DFT results

With LDA, we obtain for Ga2Co3Ir2Fe3 [P4mm] a calculated band gap of 0.00 eV.
Calculations on Sn2CaPbO6 [P4/mmm] with HSE06 yield a calculated band gap of 3.35 eV.
With PBEsol, we obtain for pyrite-type HAlO2 a calculated band gap of 5.43 eV.
With r²SCANh, we obtain for HgCdBr4 [P-4m2] a calculated band gap of 2.75 eV.
Calculations on GeSi3O8 [P3] (at 3 GPa) with HSE06@PBE yield a calculated band gap of 6.85 eV.
With mBJ, we obtain for InSc3O6 [R3] a calculated band gap of 5.57 eV.
Calculations on Al3As2Sb [P3m1] (+1.5% biaxial strain in the (10-10) plane, other dimensions held) with PBEsol yield a calculated band gap of 0.46 eV.
With HSE06, we obtain for ZnTe [F-43m] a calculated band gap of 2.00 eV. When it is measured, the band gap is 2.39 eV (2 K).